We ran DFT-LDA on InGa5Se5S (Cm) (at 4 GPa) and found that its calculated band gap is 0.74 eV.
We ran DFT (r2SCAN) on CaScAu2Ga2 (P-3m1, trigonal) (at 4 GPa) and found that its volume is 19.1 Å³ per atom.
When CaLaNi2Si4 (Amm2, orthorhombic) is calculated with PET-MAD-S 1.6 (machine-learned potential), the volume is 17.4 Å³ per atom.
We ran SCAN+rVV10 on Ti2SnAsTe2 (P-4m2, tetragonal) and found that its density of states within about 0.2 eV of the Fermi level is 0.414 states/eV per atom.
When 2H-elemental silicon (-2% biaxial strain in the (11-20) plane) is calculated with DFT (r2SCAN), the volume is 19.6 Å³ per atom. In the lab, unstrained Si (Fd-3m) shows a volume of 20.02 Å³/atom (diffraction).
We ran PET-OMAD-S+D3(BJ) (machine-learned potential) on LuScTe2BrCl (Pmm2, orthorhombic) (+1.5% biaxial strain in the (001) plane) and found that its lowest optical phonon at the zone centre (negative if imaginary) is 28.77 cm⁻¹.
When Fe5Ga (Cmmm, orthorhombic) is calculated with DFT (PBEsol), the lowest optical phonon at the zone centre (negative if imaginary) is 99.32 cm⁻¹.
When MgHg2S3 (P3m1, trigonal) is calculated with CAM-B3LYP, the bulk modulus is 61 GPa.
We ran DFT (PBEsol) on SrAuCuSi2 (F222, orthorhombic) and found that its lattice constant a is 5.992 Å, its lattice constant b is 6.008 Å, its lattice constant c is 10.07 Å, its density is 7.410 g/cm³, its mean distance to the nearest neighbour is 2.604 Å and its mean distance from Au to its 4 nearest neighbours is 2.497 Å.
We ran TASK on Li5NBr2 (Immm) (at 4 GPa) and found that its calculated band gap is 3.86 eV.
When Zr2Ru (P-3m1, trigonal) is calculated with DFT (PBEsol), the elastic constant C33 is 196.0 GPa, the elastic constant C44 is 54.03 GPa, the Poisson's ratio (Hill average) is 0.397, the longitudinal speed of sound in a polycrystal is 4.781 km/s, the transverse speed of sound in a polycrystal is 1.973 km/s and the elastic Debye temperature is 252.7 K.
We ran hybrid DFT (HSE06) on BaSrCu2Si2 (P-3m1, trigonal) and found that its formation energy is -0.27 eV per atom.